r2SCAN predicts that As1 Ni1 Sb1 (#31) has an average volume per atom of 18.6 Å^3/atom. r2SCAN+rVV10 gives RbNa2LaCl6 (R3) an average volume per atom of 29.1 Å^3/atom. r2SCAN+U gives Li6 O12 V5 (#1) an average volume per atom of 8.9 Å^3/atom. r2SCAN+rVV10 gives As3 Ca3 Sr2 (#193) an average volume per atom of 28.7 Å^3/atom. r2SCAN gives Ba8Sr6Pt (R-3) an average volume per atom of 59.6 Å^3/atom. r2SCAN gives Al7 Mg1 (#225) an average volume per atom of 16.6 Å^3/atom. r2SCAN predicts that C2 Cu1 O6 Rb2 (#12) has an average volume per atom of 15.3 Å^3/atom. r2SCAN gives Ba1 Ge1 Zn1 (#194) an average volume per atom of 27.6 Å^3/atom. Experiment gives it a volume of 27.68 Å³/atom (diffraction). r2SCAN predicts that Br1 Cl3 La4 O4 (#99) has an average volume per atom of 20.2 Å^3/atom. r2SCAN+U predicts that KCeMo2O8 (P-3m1) has an average volume per atom of 19.9 Å^3/atom. r2SCAN predicts that KUO3Br (Cmcm) has an average volume per atom of 21.6 Å^3/atom. r2SCAN+rVV10 predicts that Ca1 Cl6 Mg1 Sr1 (#163) has an average volume per atom of 26.8 Å^3/atom. r2SCAN gives Ba1 Ca1 Nb4 O12 (#123) an average volume per atom of 13.8 Å^3/atom. r2SCAN+U gives Ca1 F4 Ni1 (#140) an average volume per atom of 12.4 Å^3/atom. r2SCAN predicts that Hf1 Mo1 Pd1 Ti1 (#99) has an average volume per atom of 16.9 Å^3/atom. r2SCAN gives Zr2TiInN (P4/mmm) an average volume per atom of 17.2 Å^3/atom.